orthorhombic Ti2NbN3 (titanium niobium nitride) [Pmmm, No. 47] by LDA => calculated band-gap energy 0.0 eV
cubic RhSb3 (rhodium antimonide) [Im-3, No. 204] by r²SCAN => ρ 7.710 g cm⁻³, avg. NN distance r_NN 2.627 Å, lattice parameter a 9.309 Å, ⟨d⟩ from the Rh site to its 6 NNs 2.627 Å [measured: density = 7.96 g/cm³ (X-ray), a = 9.232 Å (CoAs3 type)]
monoclinic TaPtSe4 (tantalum platinum selenide) [P2/m, No. 10] by PBE+D3(BJ) => cell volume per atom 22 A^3/atom
trigonal ZrSi5C6 [P3m1, No. 156] by HSE06@PBE => calculated band-gap energy 1.8 eV
fluorite CeO2, -1% biaxial strain in the (001) plane by HSE06 => calculated band-gap energy 3.6 eV [measured: unstrained CeO2 (Fm-3m): band gap = 3.19 eV]
tetragonal ordered ZnS0.5Se0.5 [P-4m2, No. 115], +3% biaxial strain in the (001) plane, other dimensions held by PET-OMat-S (machine-learned potential) => strain energy 15.80 meV/atom, direction-averaged in-plane stress σ_ip (positive for tension) 3.592 GPa
BaTiO3 [Amm2] by rigid-ion Morse (force field) (remark: doubtful) => cell volume per atom 13 A^3/atom [measured: volume = 12.85 Å³/atom (diffraction)]
tetragonal Ag2InN2I [I-4m2, No. 119], +1% biaxial strain in the (001) plane by PBEsol => density of electronic states g(E) within roughly 0.2 eV on either side of the Fermi level 0.340 states/eV per atom, strain energy 2.375 meV/atom, direction-averaged in-plane stress σ_ip (positive for tension) 2.195 GPa
orthorhombic RbCdNiF6 (rubidium cadmium nickel fluoride) [Imma, No. 74] by r²SCAN => net magnetic moment μ 0.0 μB per atom
orthorhombic Mg3PAs [Pmm2, No. 25] by SevenNet-l3i5 (machine-learned potential) => Hill shear modulus 31.64 GPa, VRH-averaged elastic modulus E 79.22 GPa
rock-salt LiCl [Fm-3m] by HSE06@PBE => calculated band-gap energy 7.8 eV [measured: band gap = 9.4 eV (rock salt, mostly low-temperature values)]
HfTiBN [R3m], +0.5% biaxial strain in the (0001) plane by PBE => cell volume per atom 12 A^3/atom
monoclinic CuGaCl4 (copper gallium chloride) [P2/m, No. 10] by PET-OMAD-S+D3(BJ) (machine-learned potential) => heat of formation -0.9 eV per atom
NbWSe4 [Cm] by rev-vdW-DF2 => heat of formation -0.7 eV per atom
orthorhombic Ga4NPAs2 [Aem2, No. 39] by HSE06@PBE => calculated band-gap energy 1.2 eV
monoclinic GeSiN2O [Cm, No. 8], +2.4% uniaxial strain along [001], other dimensions held by PBEsol => strain energy 6.067 meV/atom, tension-positive uniaxial stress 6.574 GPa